Simulation summary

Calculations on B2 IrAl (space group Pm-3m) with MACE-MPA-0 (machine-learned potential) (remark: without LO-TO splitting) yield a highest phonon wavenumber at q = 0 (without LO–TO splitting) of 256 1/cm.
With DFT-LDA, we obtain for AgLi (space group I41/amd) (lattice fixed to that of AgAl) (remark: without LO-TO splitting) a highest phonon wavenumber at q = 0 (without LO–TO splitting) of 375 1/cm.
Calculations on cubic lithium iodide with GGA-PBEsol (remark: without LO-TO splitting) yield a highest phonon wavenumber at q = 0 (without LO–TO splitting) of 161 1/cm. When LiI (Fm-3m) is measured, the highest zone-centre phonon is 144 cm⁻¹ (film, far-infrared transmission).
Calculations on L12 Ni3Ge (at a pressure of 8 GPa) with r2SCAN meta-GGA (remark: without LO-TO splitting) yield a highest phonon wavenumber at q = 0 (without LO–TO splitting) of 320 1/cm.
With GGA-PBEsol, we obtain for TaSi2C3 (space group P3m1) (remark: without LO-TO splitting) a highest phonon wavenumber at q = 0 (without LO–TO splitting) of 785 1/cm.
Calculations on Ti2Sn (space group P63/mmc) with PET-OMAD-S (machine-learned potential) (remark: without LO-TO splitting) yield a highest phonon wavenumber at q = 0 (without LO–TO splitting) of 289 1/cm.
Calculations on Sn2CuIn (space group P-6m2) with GGA-PBEsol (remark: without LO-TO splitting) yield a highest phonon wavenumber at q = 0 (without LO–TO splitting) of 167 1/cm.
Calculations on strontiofluorite (strontium difluoride) with GGA-PBEsol (remark: without LO-TO splitting) yield a highest phonon wavenumber at q = 0 (without LO–TO splitting) of 284 1/cm. Measurements on SrF2 (Fm-3m) find a highest zone-centre phonon of 383 cm⁻¹ (fluorite, 300 K).
With GGA-PBE, we obtain for zinc-blende ZnSe (remark: without LO-TO splitting) a highest phonon wavenumber at q = 0 (without LO–TO splitting) of 195 1/cm. As measured, ZnSe (F-43m) has a highest zone-centre phonon of 205 cm⁻¹ (zinc blende, powder, 300 K, Raman scattering).
With r2SCAN meta-GGA, we obtain for ordered Ta0.75Nb0.25C (space group I4/mmm) (remark: without LO-TO splitting) a highest phonon wavenumber at q = 0 (without LO–TO splitting) of 619 1/cm.
Calculations on rock-salt hafnium(IV) carbide with GGA-PBE (remark: without LO-TO splitting) yield a highest phonon wavenumber at q = 0 (without LO–TO splitting) of 426 1/cm.
With GGA-PBEsol, we obtain for rock-salt lead monosulfide (remark: without LO-TO splitting) a highest phonon wavenumber at q = 0 (without LO–TO splitting) of 71 1/cm. As measured, it has a highest zone-centre phonon of 65 cm⁻¹ (at 300 K).
Calculations on beryllium telluride (space group F-43m) (at a pressure of 4 GPa) with GGA-PBEsol (remark: without LO-TO splitting) yield a highest phonon wavenumber at q = 0 (without LO–TO splitting) of 516 1/cm. Experimentally, BeTe (F-43m) has a highest zone-centre phonon of 461 cm⁻¹ (film, Raman scattering).
With r2SCAN meta-GGA, we obtain for Ta2VN3 (space group P-6) (remark: without LO-TO splitting) a highest phonon wavenumber at q = 0 (without LO–TO splitting) of 693 1/cm.
With PET-MAD-S 1.6 (machine-learned potential), we obtain for TiMo2 (space group I4/mmm) (remark: without LO-TO splitting) a highest phonon wavenumber at q = 0 (without LO–TO splitting) of 262 1/cm.
Calculations on wurtzite magnesium telluride (space group P63mc) with PET-OMAD-S (machine-learned potential) (remark: without LO-TO splitting) yield a highest phonon wavenumber at q = 0 (without LO–TO splitting) of 259 1/cm.